Formula & Symmetry & System & Functional & Remark & Result & experiment \\
\hline
rhombohedral lanthanum gallate & - & Te dopant on a Ga site, on 1 of 6 sublattice sites & r2SCAN meta-GGA & - & theoretical highest occupied to lowest unoccupied eigenvalue gap 0.428 eV & - \\
ordered In0.5Al0.5S & No. 46 & Zn dopant on an Al site, on 1 of 8 sublattice sites & PET-OMat-S (machine-learned potential) & - & ΔE_sub 1.25 eV & - \\
Ti3CoPd2 & No. 123 & neutral Co vacancy defect, 24-atom supercell & DFT (PBEsol) & doubtful & total magnetization of the cell 1.265 μ_B & - \\
Sc4CuTe & No. 11 & I dopant on a Te site, on 1 of 4 sublattice sites & DFT-LDA & - & D(E) averaged from about 0.4 eV below to about 0.4 eV above EF 1.150 states/eV per atom & - \\
high-pressure Ama2 lithium borohydride & - & Ge dopant on a B site, on 1 of 8 sublattice sites & DFT (PBEsol) & - & average distance from the dopant site to its 4 nearest neighbors 1.651 angstrom; ΔV/V (per-atom volumes) 5.727 % & - \\
ordered Hf0.5Zr1.5Pd & No. 99 & - & DFT (PBEsol) & - & cell volume per atom 19.3 Å³/atom & - \\
VIr3(0001) slab & No. 194 & 8.6 Å thick film & HSE12s & doubtful: it includes the strain energy of another functional's geometry & γ_surf 3.02 J/m2 & - \\
Zn2Mo3O8 & No. 186 & Pb dopant on a Zn site (6-fold site), on 1 of 4 sublattice sites & r2SCAN0 & doubtful: this method may have relaxed the cell to another structure than the given one & theoretical largest energy gap near the Fermi level 2.607 eV; theoretical highest occupied to lowest unoccupied eigenvalue gap 2.607 eV & undoped Zn2Mo3O8 (polar hexagonal A2Mo3O8 (kamiokite type), P63mc): band gap = 1.75 eV (single crystal, optical transmittance) \\
La3SnSb2 & Immm & (100) surface, 9.0 Å film & DFT (PBEsol) & - & work function Φ 3.63 eV & - \\
WPt6Ni & No. 123 & neutral H interstitial, 32-atom cell, μi = μi(pure element) & DFT (PBEsol) & - & formation enthalpy 0.20 eV & - \\
AgBC4P2N2 & No. 35 & - & PET-MAD-S 1.6 (machine-learned potential) & - & largest normal-mode wavenumber at the simulation cell's Brillouin-zone center 2161 cm^-1 & - \\
ordered In0.6Al0.4P & No. 8 & - & SCAN0 & - & theoretical largest energy gap near the Fermi level 2.817 eV; theoretical highest occupied to lowest unoccupied eigenvalue gap 2.817 eV & In0.6Al0.4P (alloy, P63mc): band gap = 2.23 eV (nanostructure, 300 K, photoluminescence) \\